DFT results

| Formula | Space group | System | Functional | Result | measured |
|---|---|---|---|---|---|
| (10-12) C14 ZrAl2 surface | P63/mmc, no. 194 | - | r2SCAN meta-GGA | E_surf 1.93 J/m² | - |
| (010) orthorhombic TaFeCo surface | Imma, no. 74 | - | r2SCAN meta-GGA | E_surf 2.82 J/m² | - |
| rhombohedral Sc2Ti2N3 | R-3m, no. 166 | dilute solid solution of oxygen | r2SCAN meta-GGA | N-site substitutional solution enthalpy of O -6.86 eV; N-site substitutional solution enthalpy of O at solute saturation 0.15 eV; misfit volume of substitutional oxygen on the nitrogen sublattice -1.9 Å^3 | - |
| La2CoO4 | I4/mmm | (103) surface | r2SCAN meta-GGA | E_surf 0.79 J/m² | - |
| BeP2 | C2/c | (11-1) surface | r2SCAN+rVV10 | electron affinity (semilocal DFT) 4.09 eV; semilocal ionisation potential IP = E_vac − EV 5.10 eV | - |
| BaBeO2 | Cmce | - | r2SCAN meta-GGA | average volume per atom 13.0 A^3/atom | - |
| FeB-type YCu | - | - | r2SCAN meta-GGA | total magnetic moment per atom 0.00 μB/atom | - |
| CdZnF4 | C2/c | - | r2SCAN meta-GGA | calculated lowest direct bandgap 4.15 eV | - |
| LaCoSb2 | P4/nmm | - | r2SCAN meta-GGA | total magnetic moment per atom 0.00 μB/atom | - |
| KBa7MgAl12SbO24 | R3m | - | r2SCANh | average volume per atom 19.4 A^3/atom | - |
| Ni3Al5S | R-3m | - | r2SCAN meta-GGA | ΔHf -0.63 eV atom⁻¹ | - |
| cubic Cs4Ge11Si12 | Pm-3n, no. 223 | - | HSE06 hybrid DFT | calculated electronic band gap 0.00 eV | - |
| tetragonal Na2ThOs4Si4 | I4/mmm, no. 139 | - | r2SCAN meta-GGA | ρ 9.39 g/cc; signed distance to the hull of all other phases (positive above) 13 meV atom⁻¹; cohesive energy Ec 5.88 eV atom⁻¹; N(EF) 0.15 per eV per atom | - |
| triclinic NaInGeSe4 | P1, no. 1 | - | HSE06 hybrid DFT | calculated electronic band gap 1.94 eV | - |
| trigonal Yb2Ta6C7 | P-3m1, no. 164 | - | r2SCAN meta-GGA | average volume per atom 12.7 A^3/atom | - |
| orthorhombic SrCa2CuZn2Si3 | Cmcm, no. 63 | - | DFT-LDA | K0 67 GPa | - |
| Gd2Zr2O7 | Ama2 | - | r2SCAN meta-GGA | ρ 6.91 g/cc; signed distance to the hull of all other phases (positive above) 22 meV atom⁻¹; cohesive energy Ec 7.32 eV atom⁻¹ | - |
| cubic Li3TeF | Pm-3m, no. 221 | - | r2SCAN+rVV10 | average volume per atom 14.6 A^3/atom | - |
| full-Heusler Fe2TaAl | Fm-3m | - | HSE06 hybrid DFT | calculated Eg (with SOC) 1.57 eV | - |
| tetragonal BaPbTi2O6 | I4mm, no. 107 | - | HSE06 hybrid DFT | calculated lowest direct bandgap 3.64 eV; calculated Eg (with SOC) 3.24 eV | - |
| Ca3Pt2 | C2/m | - | r2SCAN meta-GGA | average volume per atom 25.6 A^3/atom | - |
| (100) orthorhombic Pb2TiO2F4 surface | Aea2, no. 41 | - | r2SCAN meta-GGA | E_surf 0.60 J/m² | - |
| orthorhombic CaSiN2 | - | - | an estimate of Ce³⁺'s light (PBEsol ΔSCF and a learned potential's force constants) | estimated Ce³⁺ Stokes shift 0.64 eV; estimated bandwidth of each component of the Ce³⁺ emission doublet at 300 K 318 meV | - |
| (0001) hexagonal MgFe6Ge6 surface | P6/mmm, no. 191 | - | r2SCAN meta-GGA | E_surf 1.30 J/m² | - |
| monoclinic Nb31Se4S4 | C2/m, no. 12 | - | r2SCAN meta-GGA | ΔHf -0.43 eV atom⁻¹ | - |
| monoclinic Bi2CdO4 | C2/m, no. 12 | - | r2SCAN+rVV10 | ΔHf -1.25 eV atom⁻¹ | - |
| trigonal WBSe3 | P-3m1, no. 164 | - | an optimally tuned hybrid (PBE-based) | tuned short-range exact-exchange admixture 9.6 %; spread Ω of the Wannier function used in the optimal tuning 4.27 Å² | - |
| Mg9Sb2AsN3 | P-3m1 | - | r2SCAN+rVV10 | elastic shear modulus 73 GPa; Young's modulus of elasticity 172 GPa | - |
| orthorhombic SnS | Ama2, no. 40 | - | r2SCAN+rVV10 | elastic shear modulus 19 GPa; Young's modulus of elasticity 46 GPa | SnS (Pnma): shear modulus = 23.1 GPa (at room temperature, from the speeds of sound, on a sintered polycrystal), Young's modulus = 39.6 GPa (ultrasonic pulse echo) |
| Ni7Cu4Al | Pmmm | - | r2SCAN meta-GGA | calculated electronic band gap 0.00 eV | - |
| ottemannite Sn2S3 | - | - | r2SCAN+rVV10 | K0 30 GPa | - |
| Ca3Al2As2P2 | C2/c | - | r2SCAN meta-GGA | calculated electronic band gap 1.53 eV | - |